Calculated properties

1. C18H10Br2N2 [P21/c]: r²SCAN+D3(BJ) hole eff. mass (directional harmonic avg.) 2.788 m₀
2. K3Rb3H4Br2 [No. 5]: PET-MAD-S 1.6 (machine-learned potential) E_f -0.84 eV atom⁻¹
3. V4MoGe3 [No. 140]: DFT-HSE06 theoretical energy gap 0.00 eV
4. LiMgPt3Si [No. 160]: optB86b-vdW N(E) within ~0.2 eV of EF 0.321 states/eV per atom
5. YZr4Mn5 [No. 123]: PET-OMat-S (machine-learned potential) lowest zone-center optical phonon frequency (negative if imaginary) 42.74 cm-1
6. PtPd3 [No. 65]: DFT-PBEsol compression modulus 227 GPa
7. Na4CdZnSn2 [No. 12]: DFT-HSE06 theoretical energy gap 0.00 eV
8. Y2InGaAl3P7 [Cm]: PET-OMat-S+D3(BJ) (machine-learned potential) (remark: without LO-TO splitting) maximum zone-center phonon frequency (no LO-TO splitting) 442 cm-1
9. La2GeCl2 [No. 166], biaxially strained by +0.8% in the (0001) plane: rev-vdW-DF2 hole eff. mass (directional harmonic avg.) 0.814 m₀, strain energy 0.925 meV per atom, average in-plane stress (σxx + σyy)/2 (tensile > 0) 0.663 GPa
10. Cu2In3Si2 [No. 12]: DFT-PBEsol theoretical energy gap 0.00 eV
11. MAX-phase Zr2InN, +2.25% shear, axes [0001] and [1-100]: DFT-PBEsol theoretical energy gap 0.00 eV
12. Zr5Au3 [P4/mmm]: DFT (LDA) N(E) within ~0.2 eV of EF 0.729 states/eV per atom
13. Hf3Zr3PtSb2 [No. 189]: PET-MAD-S 1.6 (machine-learned potential) lowest zone-center optical phonon frequency (negative if imaginary) 77.58 cm-1
14. Mn2Hf3Si4 [No. 12], +2.25% (001) biaxial strain, out-of-plane dimension fixed: DFT-PBEsol theoretical energy gap 0.00 eV
15. SrCaS2O8 [R-3]: DFT-r2SCAN electron band mass 0.49 m₀
16. double perovskite Sr2AlTaO6 [Fm-3m], +2% uniaxial strain along [110], other dimensions held: DFT-r2SCAN theoretical minimum vertical band gap 4.016 eV
17. TaNi2Al5 [No. 139], at a pressure of 6 GPa: optB86b-vdW N(E) within ~0.2 eV of EF 0.282 states/eV per atom
18. Zn2Cd2S2SeTe [Ama2]: PET-OMat-S (machine-learned potential) compression modulus 50 GPa
19. Hf3Ge2 [No. 127], +6.75% shear, axes [001] and [110]: r²SCAN+rVV10 N(E) within ~0.2 eV of EF 0.611 states/eV per atom
20. Pb2SnZnTe4 [No. 6]: r²SCANh theoretical energy gap 1.47 eV
21. CsHgN3O6 [No. 146]: MACE-MPA-0 (machine-learned potential) c11 13.11 GPa, c12 9.10 GPa, c13 5.52 GPa, c33 20.57 GPa, c44 -8.14 GPa
22. Sr4Ti3O10 [I4/mmm], at 9 GPa: rMS-RPBEl theoretical energy gap 2.25 eV; vs measured: Sr4Ti3O10 (I4/mmm): band gap = 3.39 eV (film, 49.3 nm, in the basal plane, ellipsometry and reflectivity)
23. ZrRu3Ge2Si2 [No. 6]: MACE-MPA-0 (machine-learned potential) Hill-averaged shear modulus GH 39.25 GPa, aggregate Young's modulus Y (VRH) 108.2 GPa, Poisson's ratio (Hill) 0.378, longitudinal sound speed in the polycrystalline material 4.928 km/s, vt (polycrystal) 2.183 km/s, elastic Debye temperature θD 297.3 K
24. Sr3MoO6 [No. 12], uniaxially strained by -2.25% along [010]: DFT-PBEsol theoretical minimum vertical band gap 2.455 eV